Mg6NiPd4Pt (I4/mmm, tetragonal) by r²SCAN+SOC → calculated VBM–CBM gap 0.00 eV
CdMg3O4 (Cmmm, orthorhombic) by PBEsol → calculated VBM–CBM gap 2.28 eV
zircon-type titanium orthosilicate by vdW-DF-cx → atomic volume 9.8 Å³/atom
AgCuHfIn (F-43m, cubic) by LDA → softest optical mode frequency at q = 0 (negative if unstable) 124.2 cm^-1
C2NbTa2V (Pm, monoclinic) by r²SCAN → atomic volume 13.2 Å³/atom
MoS4Ti (R3m, rhombohedral) by MS0 → near-Fermi-level density of states (DOS, window half-width ≈ 0.2 eV) 0.237 states/eV per atom
AlCu2Si (Fm-3m, cubic) by SevenNet-l3i5 (machine-learned potential) (remark: doubtful: the cell is unstable against strain in DFT) → elastic constant C11 105.0 GPa, elastic constant C12 129.9 GPa, elastic constant C44 17.64 GPa
NaLiCdO2 (P3m1), -3% biaxial strain in the (11-20) plane by r²SCAN+D4 (remark: without LO-TO splitting) → highest phonon wavenumber at q = 0 (without LO–TO splitting) 519 cm^-1
Br6CaPb2 (R-3m, rhombohedral) by optB88-vdW → direction-averaged hole mass m_h (harmonic mean) 0.809 m_0, Hill shear modulus 8.35 GPa, VRH-averaged elastic modulus E 21.76 GPa, elastic constant C11 34.30 GPa, elastic constant C12 12.09 GPa
YAlO3 (yttrium orthoaluminate) (Imma, orthorhombic), ε_[100] = -3%, uniaxial by r²SCAN (remark: without LO-TO splitting) → highest phonon wavenumber at q = 0 (without LO–TO splitting) 808 cm^-1
SiO2 (silica) (P21, monoclinic), 4 GPa by PBEsol → atomic volume 13.0 Å³/atom [expt.: SiO2 (P3221) at ambient pressure: volume = 12.58 Å³/atom (298 K, diffraction)]
Ge2PbSi8Sn (P1, triclinic), biaxially strained by -1.2% in the (010) plane by PBEsol (remark: without LO-TO splitting) → highest phonon wavenumber at q = 0 (without LO–TO splitting) 507 cm^-1
Pb2SSe (C2/m, monoclinic), -3% (001) biaxial strain, out-of-plane dimension fixed by HSE12s → calculated VBM–CBM gap 0.26 eV [expt.: unstrained PbS0.5Se0.5 (alloy, Fm-3m): band gap = 0.33 eV (300 K)]
Ga2ScSrZn2 (P-3m1, trigonal), using the SrYZn2Ga2 cell parameters by PBEsol → mean NN distance 2.774 Å, average distance from the Sc site to its 12 nearest neighbors 2.939 Å
N8Si5Zr (R-3m, rhombohedral) by PBEsol (remark: without LO-TO splitting) → highest phonon wavenumber at q = 0 (without LO–TO splitting) 926 cm^-1
As2BiCd3Sb3Sn3 (Cm, monoclinic) by r²SCAN → atomic volume 33.2 Å³/atom